Calculated properties

rVV10 run on (1 1 0)-oriented LiInO2 surface (space group I4_1/amd, no. 141), 9.2 Å slab finished: computed band gap = 1.51 eV [measured: bulk LiInO2 (tetragonal, I41/amd): band gap 4.0 eV (powder, UV-vis diffuse reflectance)]
r2SCAN run on (1 1 0)-oriented B2 CoFe surface, 8.0 Å slab finished: computed band gap = 0.00 eV [measured: bulk CoFe (phase not stated): band gap 0 eV (metallic, no gap)]
HSE06 run on 1T-CrTe2, ultrathin sheet, 1-layer-thick film finished: computed band gap = 0.00 eV
HSE06+D4 run on Ga6As5N (space group P31m, no. 157) finished: computed band gap = 0.53 eV
PBEsol run on Sn, (111)-oriented film, roughly 8 Å in thickness, outermost Sn sites occupied by Ge finished: computed band gap = 0.00 eV
HSEsol run on GeSb2Se4 (space group R3m, no. 160) finished: computed band gap = 0.48 eV
GW (G0W0 from PBE) run on In2PAs (space group P-4m2, no. 115) finished: computed band gap = 0.58 eV
HSE06@PBE run on (0 1 0)-oriented Ta2O5 surface (space group Cmmm, no. 65), 6.5 Å slab finished: computed band gap = 3.83 eV [measured: bulk Ta2O5 (phase not stated): band gap 3.9 eV]
PBE+D3(BJ) run on ZrTiN2Cl2 (space group Pmm2, no. 25), ultrathin sheet, 3 layers thick (remark: doubtful: the gap is so narrow that the bands may be crossed or inverted) finished: computed band gap = 0.05 eV
PBEsol run on (1 0 0)-oriented LaTe2 surface (space group Pma2, no. 28), 20.3 Å slab finished: computed band gap = 0.00 eV
PBE+D3(BJ) run on RhAsI (space group P3m1, no. 156), ultrathin sheet, 3 layers thick finished: computed band gap = 0.00 eV
HSEsol run on Sc3Sb5Te12, sheet finished: computed band gap = 1.07 eV
PBE run on PdTeSe (space group C2/m, no. 12) finished: computed band gap = 0.00 eV
revPBE+D3 run on (10-10)-oriented 2H-GaP surface, 6.7 Å slab finished: computed band gap = 1.67 eV [measured: GaP (P63mc): band gap 2.19 eV (nanostructure, film, 10 K, photoluminescence excitation)]
LDA run on CdRh2O4 (space group Fd-3m) finished: computed band gap = 0.77 eV
PBE0@PBE run on HfSiO4 (space group Ima2, no. 46) finished: computed band gap = 6.88 eV [measured: HfSiO4 (amorphous): band gap 6.0 eV]